Simulation summary

Task: estimate the DFT (PBEsol) result for Re2N in P63/mmc (r2SCAN structure).
Answer: mean Fermi velocity 6.28 ×10⁵ m/s

Q: What does DFT (r2SCAN) give for nitrogen substituting for oxygen in amorphous indium gallium zinc oxide (In:Ga:Zn = 1:1:2) (charge -1, as a nitride ion, with N bonded to Ga at 1.85 Å, Ga at 1.91 Å, Zn at 1.95 Å, Zn at 2.01 Å) (remark: a learned potential made the glass)?
A: The highest harmonic wavenumber of the defect's atoms, with the host held is 672 cm-1 and the Bader charge of that N is -1.58 e.

Task: estimate the r2SCAN+rVV10 result for the etch step (*Si)3Si(OH) + HF(g) → (*Si)3SiF + H2O(g) (HF replacing OH) on Si(111), with one OH on each top Si atom (surface area of 1.15 nm² per cell) (remark: not checked against measurements).
Answer: adsorption energy before reaction (negative if bound) -0.80 eV, reaction energy (from the separated reactants to the separated products) -0.32 eV, reaction energy (from the separated reactants to the adsorbed products, before desorption) -0.64 eV and desorption energy of the gaseous product 0.32 eV

Task: estimate the LAK ΔSCF on r2SCAN geometries result for an O atom (of a hydroxyl; neighbours Zn at 2.06 Å (which has 4 O), In at 2.30 Å (6 O), In at 2.37 Å (6 O); H at 0.970 Å; 0.97 Å from the defect) at interstitial H (charge -1; as a hydroxyl; nearest metals Zn at 2.7 Å, In at 2.7 Å, In at 2.8 Å, Zn at 2.8 Å and In at 3.0 Å) in a-InZnO (In:Zn = 1:1) (remark: a learned potential made the glass; it may ionize in a larger cell; metals trap two of the electrons, and in HSE06 such forms are almost never as stable as charge +1; includes a lasting rearrangement of the glass; without the cell's charged background, about 0.2 eV higher per unit of positive charge).
Answer: core-level O 1s binding-energy shift (relative to its element's mean in the defect-free film) 1.66 eV

Q: What does a collision-limit estimate on ωB97M-V//PBE0-D3(BJ) with Lindemann falloff give for the gas-phase reaction SiCl2(CH3)2 → SiCl2CH3 + CH3 (remark: not checked against measurements)?
A: The log10 of an upper bound on the rate constant in s⁻¹ (300 °C, in 100 Pa of N2) is -17.4.

Q: What does r2SCAN+rVV10 give for the reaction Hf(NMe2)4 → C8H23HfN4* + H* (by C-H scission; Hf(NMe2)4 = tetrakis(dimethylamido)hafnium) at a full inhibitor layer of aniline (bound by aniline → C6H6N* + ½ H2; 2.0 per nm²) on bare W(110) (1.48 nm² cell) (remark: not checked against measurements)?
A: The transition-state energy (relative to the separated reactants) is -0.48 eV, the shift of the transition-state energy by the inhibitor (inhibited less uninhibited surface, each at its best site) is 3.14 eV and the reaction energy (from the separated reactants to the adsorbed products) is -1.46 eV.

Q: What does hybrid DFT (HSE06) give for V_O containing one H in amorphous In_1Ga_3Zn_6O_x (averaged over 3 sites with neighbourhood 2 Ga + 2 Zn) (remark: a learned potential made the glass; not checked against measurements; the RPA puts such levels lower in energy; some of its traps are shallow in r2SCAN, and may ionise in a larger cell)?
A: The transition level below conduction band (+1/-1) is -0.30 eV and the transition level below conduction band (+1/-1, after any downhill hop at each charge) is -0.40 eV.

Task: estimate the rev-vdW-DF2//r2SCAN+rVV10 result for the reaction [C2H3O2]* + Zr(NMe2)4 → NMe2* + [C2H3O2]Zr(NMe2)3 (Zr(NMe2)4 = tetrakis(dimethylamido)zirconium) at a full inhibitor layer of acetic acid (bound by AcOH + OH* → C2H3O2* + H2O; 3.4 per nm²), less one molecule per cell, on amorphous SiO2 with 4.1 OH per nm² (1.45 nm² cell) (remark: not checked against measurements; one patch of a glass that a learned potential made; the slab has a lower form).
Answer: reaction energy (from the separated reactants to the adsorbed products) -0.75 eV and reaction energy (from the separated reactants to the separated products) -0.67 eV

Q: What does HSE06 on r2SCAN+rVV10 geometries give for monoclinic Hf0.5Zr0.5O2, space group P21/c, doped with beryllium (6.25% of cation sites) and containing 3.12% compensating oxygen vacancies (zero stress, one Hf15Zr15Be2O62 special quasirandom structure (SQS)) (remark: not checked against measurements)?
A: The highest filled level relative to the polar Pca21 phase's (aligned at the anions) is 0.01 eV and the lowest empty level relative to the polar Pca21 phase's (aligned at the anions) is -0.22 eV.

Q: What does DFT (r2SCAN) give for an In atom (neighbours O at 2.10, 2.17 and 2.28 Å; nearest metal Zn at 3.33 Å; 2.19 Å from the defect) with the most spin in its sphere at an O vacancy holding one H (charge 0; as H on metal; the missing O was bonded to 2 In and 1 Zn; nearest metals Zn at 1.9 Å, In at 2.2 Å, In at 2.2 Å, In at 3.2 Å and Zn at 3.2 Å) in low-density non-crystalline InGaZnO4 (mass density 5.53 g/cm³) (remark: a learned potential made the glass; it may ionize in a larger cell; this form is never the stable one in HSE06)?
A: The net s spin on the atom (in its PAW sphere) is 0.264 electrons, the net p spin on the atom (in its PAW sphere) is 0.079 electrons and the net d spin on the atom (in its PAW sphere) is -0.006 electrons.

Task: estimate the ωB97X-D3(BJ) result for the gas-phase ligand exchange MoO2(acac)2 + AlH3 → MoH(O)2(acac) + AlH2(acac) (acac: acetylacetonate).
Answer: reaction entropy at 298 K and 1 bar 37.8 J/(mol K) and zero-point contribution to the reaction enthalpy 9.5 kJ/mol

Task: estimate the DFT (r2SCAN) result for intermetallic SrZn11 in I41/amd, No. 141.
Answer: lattice constant a 10.594 Å and lattice constant c 6.797 Å
In the lab, it shows a = 10.749, c = 6.899 Å (298 K, diffraction).